1. rhombohedral AlInNSb (R3m): SCAN (remark: doubtful) average Fermi velocity 4.451 10⁵ m/s
2. cubic Cu2Ru (Fm-3m), same cell size and shape as CoCu2: r²SCAN average Fermi velocity 2.923 10⁵ m/s, largest local magnetic moment (spin contribution) 1.511 μ_B
3. trigonal CrTiSe2 (P-3m1), same cell size and shape as TiCrS2: GGA-PBE average Fermi velocity 3.196 10⁵ m/s, spin polarisation of the electronic states near the Fermi level -12.98 %, largest local magnetic moment (spin contribution) 2.588 μ_B
4. cubic PtCrTi2 (Fm-3m): GGA-PBEsol average Fermi velocity 2.992 10⁵ m/s, Voigt–Reuss–Hill shear modulus 77.22 GPa, polycrystalline Young's modulus (Hill) 205.9 GPa, elastic modulus C11 355.9 GPa, elastic modulus C12 130.8 GPa, elastic modulus C44 59.75 GPa
5. hexagonal TaN (P6_3/mmc): GGA-PBE (remark: doubtful) average Fermi velocity 4.949 10⁵ m/s
6. simple cubic Sn: LDA+SOC average Fermi velocity 13.83 10⁵ m/s
7. cubic Co3Fe (Pm-3m): GGA-PBE (remark: doubtful) average Fermi velocity 3.037 10⁵ m/s
8. simple cubic Sb, pressurized to 8 GPa: GGA-PBE average Fermi velocity 16.61 10⁵ m/s
9. Heusler SnCo2Ti (Fm-3m), pressurized to 4.5 GPa: GGA-PBEsol average Fermi velocity 2.900 10⁵ m/s, largest local magnetic moment (spin contribution) 1.007 μ_B [observed: SnCo2Ti (Fm-3m) at ambient pressure: ordered moment = 1.03 μB (for Co, Moment per Co)]
10. tetragonal AuAg3 (P4/mmm): GGA-PBEsol (remark: doubtful) average Fermi velocity 11.71 10⁵ m/s
11. ZrMoN2 (P-6m2), -1% biaxial strain in the (10-10) plane: GGA-PBEsol (remark: doubtful) average Fermi velocity 2.695 10⁵ m/s
12. cubic AuPt3 (Pm-3m): revPBE (remark: doubtful) average Fermi velocity 3.423 10⁵ m/s